Calculated properties

r2SCAN predicts that beta-CoGa (+1% uniaxial strain along [001]) has an energy relative to the unstrained structure of 0.439 meV/atom and a uniaxial normal stress (compression negative) of 0.990 GPa.
When unstrained ZnS (F-43m) is measured, the highest zone-centre phonon is 276.9 cm⁻¹ (inelastic neutron scattering at room temperature). PBEsol+U+D3(BJ)-ATM gives cubic zinc sulfide (+2% uniaxial strain along [001]) (remark: without LO-TO splitting) a top zone-centre optical mode of 295 1/cm.
r2SCAN predicts that TiRhPtAu [Pmmm] (on the lattice of ZrRhPtAu) has a frequency of the lowest Γ-point optical mode (negative values denote imaginary frequencies) of -76.94 1/cm.
MACE-MPA-0 (machine-learned potential) gives Ga5P4Sb [I-4m2] an elastic modulus C44 of 49.37 GPa, a VRH Poisson's ratio of 0.278, a Vickers hardness predicted by an empirical model of 5.687 GPa, a speed of sound (longitudinal, polycrystalline) of 5.275 km s⁻¹, a polycrystalline transverse sound velocity of 2.927 km s⁻¹ and a θ_D^el of 344.1 K.